- orthorhombic Mn3Ni2AgP3 (Amm2), +0.8% equibiaxial strain in (001): DFT (PBEsol) mean atomic volume 12 Å3/atom
- ScAl2B5P8 (Cm): PET-OMAD-S (machine-learned potential) mean atomic volume 15 Å3/atom
- orthorhombic SnSi3O8 (Pmm2), -1% uniaxial deformation along [001]: rigid-ion Morse (force field) mean atomic volume 9 Å3/atom
- orthorhombic CdZnF4 (Cmmm), pressurized to 12 GPa: DFT (PBE) mean atomic volume 13 Å3/atom
- trigonal InGaAs2 (P3m1), +1.5% equibiaxial strain in (11-20): DFT (PBEsol) mean atomic volume 26 Å3/atom
- La2MnN2Cl2 (I4/mmm): DFT (PBE) mean atomic volume 19 Å3/atom
- Pb2TiSnO6 (I4/m), at 8 GPa: DFT (PBEsol) mean atomic volume 12 Å3/atom
- monoclinic ZrTi3Si2Ge2 (Pm): DFT (r2SCAN) mean atomic volume 16 Å3/atom
- orthorhombic Ba3Ti2SnO9 (Cmm2): DFT (r2SCAN) mean atomic volume 13 Å3/atom
- tetragonal CsRbPb2I6 (P4/mmm), pressurized to 6 GPa: DFT (PBEsol) mean atomic volume 40 Å3/atom
- cubic KCrGeO4 (P213): PBE+U mean atomic volume 19 Å3/atom
- trigonal PbGe5C2 (P3m1), pressurized to 1.5 GPa: GFN1-xTB (tight binding) mean atomic volume 19 Å3/atom
- HgZnS2 (P3m1), +2% biaxial strain in the (11-20) plane: Stillinger-Weber (force field) mean atomic volume 23 Å3/atom
- zinc-blende ZnO: r2SCAN+D3(BJ)+SOC mean atomic volume 12 Å3/atom [observed: ZnO (P63mc): volume = 11.80 Å³/atom (diffraction)]
- trigonal CaMg2PBi (P3m1): DFT (PBEsol) mean atomic volume 25 Å3/atom
- tetragonal ReMoO6 (P4mm): SevenNet-0 (machine-learned potential) mean atomic volume 14 Å3/atom
- hexagonal ErSi2, +1% uniaxial deformation along [0001]: MACE-MPA-0 (machine-learned potential) mean atomic volume 19 Å3/atom
- monoclinic TiSiO4 (C2): DFT (PBE) mean atomic volume 21 Å3/atom
- rhombohedral LiAsF6 (R-3), -0.8% equibiaxial strain in (0001): DFT (PBEsol) (remark: doubtful: two programs disagree under PBEsol) mean atomic volume 12 Å3/atom
- orthorhombic Pb2HfTiO6 (Amm2): DFT (PBEsol) mean atomic volume 13 Å3/atom
- orthorhombic CoNiB2 (Pmn21): DFT (PBE) mean atomic volume 8 Å3/atom
- orthorhombic Nb5CrSn5 (Immm): DFT (PBE) mean atomic volume 20 Å3/atom
- rhombohedral In2Ga3N5 (R3m): DFT (r2SCAN) mean atomic volume 13 Å3/atom
- PbWS3Se (P3m1): rev-vdW-DF2 mean atomic volume 22 Å3/atom
- CsLi3S2 (P-3m1): PET-OMAD-S (machine-learned potential) mean atomic volume 31 Å3/atom
- β-Si3N4: SevenNet-0 (machine-learned potential) mean atomic volume 11 Å3/atom [observed: volume = 10.39 Å³/atom (150 K, diffraction)]
- HfZrO4 (Pmmn), +3% uniaxial strain along [010]: DFT (PBE) mean atomic volume 12 Å3/atom
- cubic MgO (Fm-3m): MACE-MPA-0 (machine-learned potential) mean atomic volume 10 Å3/atom [observed: volume = 9.35 Å³/atom (300 K, diffraction)]
- tetragonal H2S (P42nm): r2SCAN+D3(BJ) (remark: doubtful) mean atomic volume 14 Å3/atom [observed: H2S (P42): volume = 15.50 Å³/atom (diffraction)]
- tetragonal SrCa6Cd (P4/mmm), -1.6% equibiaxial strain in (001): PET-OMat-S (machine-learned potential) (remark: doubtful: it relaxed to a cell whose proportions differ from the given one's by over 8%) mean atomic volume 39 Å3/atom
- orthorhombic WMoS3O (Amm2): CHGNet 0.3.0 (machine-learned potential) mean atomic volume 18 Å3/atom
- tetragonal Cu4OCl2 (I4/mmm), pressurized to 9 GPa: PET-OMat-S (machine-learned potential) mean atomic volume 14 Å3/atom